Crystal & Symmetry & System & experiment & Theory & Remark & Result \\
\hline
rhombohedral Li2AgGe & R-3m, No. 166 & (0001) face, slab thickness = 14.4 Å & - & SevenNet-l3i5 (machine-learned potential) & - & surface energy γ 0.51 J/m2 \\
alpha-Ga2O3 & - & - & Ga2O3 (C2/m): volume 10.44 Å³/atom (273 K, diffraction) & PBE & - & mean atomic volume 10.1 Å^3/atom \\
trigonal Al2GaP2As & P3m1, No. 156 & neutral Al vacancy (V_Al) (next to 4 P), 24-atom host supercell & - & HSE06 & doubtful: the moment doesn't fit the electron count, so bands are partly filled on this k-mesh & theoretical largest spacing between adjacent energy levels near the Fermi level 1.167 eV; theoretical E_LUMO − E_HOMO 0.000 eV; total spin magnetic moment of the cell 1.5 μB; largest atomic spin magnetic moment 0.263 μB \\
Al3Ga3P2As3Sb & Cm & - & - & GFN1-xTB (tight binding) & - & B0 64 GPa \\
InGaBi2 & P-4m2 & (001) surface, 4.7 Å film & - & PBEsol & doubtful: it includes the strain energy of another functional's geometry & surface energy γ 0.29 J/m2 \\
AlN & - & (10-10) face, slab thickness = 13.5 Å & bulk AlN (hexagonal, P63mc): band gap 6.28 eV (0 K) & HSE06@PBE & - & theoretical VBM–CBM gap 3.91 eV \\
ZrO2 & - & (010) surface slab, with a thickness of about 8 Å & - & r2SCAN & - & theoretical Eg^dir 2.554 eV \\
half-Heusler ScNiSb & - & neutral interstitial Sb (Sb_i), 24-atom host supercell, chemical potentials taken from the elemental phases & - & r2SCAN+rVV10 & doubtful: it includes the strain energy of another functional's geometry & formation energy E_f 5.71 eV \\
wollastonite (CaSiO3) & P-1 & - & formation enthalpy -3.3829 eV/atom (wollastonite, 298 K) & LDA & doubtful: it includes the strain energy of another functional's geometry & formation energy -3.38 eV per atom \\
monoclinic Mo4S3Se4Te & Pm, No. 6 & - & - & r2SCAN+D3(BJ) & - & lattice constant a 5.670 angstrom; b 3.278 angstrom; lattice parameter c 12.93 angstrom \\
tetragonal MnRh2O4 & I4_1/amd, No. 141 & Mn-site Bi (Bi_Mn), 1/4 substitution & - & HSE06 & doubtful: the moment doesn't fit the electron count, so bands are partly filled on this k-mesh & theoretical largest spacing between adjacent energy levels near the Fermi level 1.867 eV; theoretical E_LUMO − E_HOMO 0.000 eV; total spin magnetic moment of the cell 4.756 μB; largest atomic spin magnetic moment 4.502 μB \\
cubic Si4Sn3Ge & P-43m, No. 215 & - & - & r2SCAN & - & formation energy 0.14 eV per atom \\
KRbHfCl6 & F-43m & - & - & LDA & doubtful: it includes the strain energy of another functional's geometry & formation energy -2.12 eV per atom \\
trigonal GeSi8C3 & P3m1, No. 156 & - & - & PBEsol & - & lattice constant a 3.389 angstrom; lattice parameter c 17.79 angstrom \\
ferroelectric LiTaO3 & - & (11-20) face, slab thickness = 7.7 Å & - & PBE & - & E_vac − E_VBM 6.98 eV \\
cubic CsRbTeBr6 & F-43m, No. 216 & neutral Te vacancy (V_Te), 36-atom host supercell, chemical potentials taken from the elemental phases & - & PBE & - & formation energy E_f 3.76 eV \\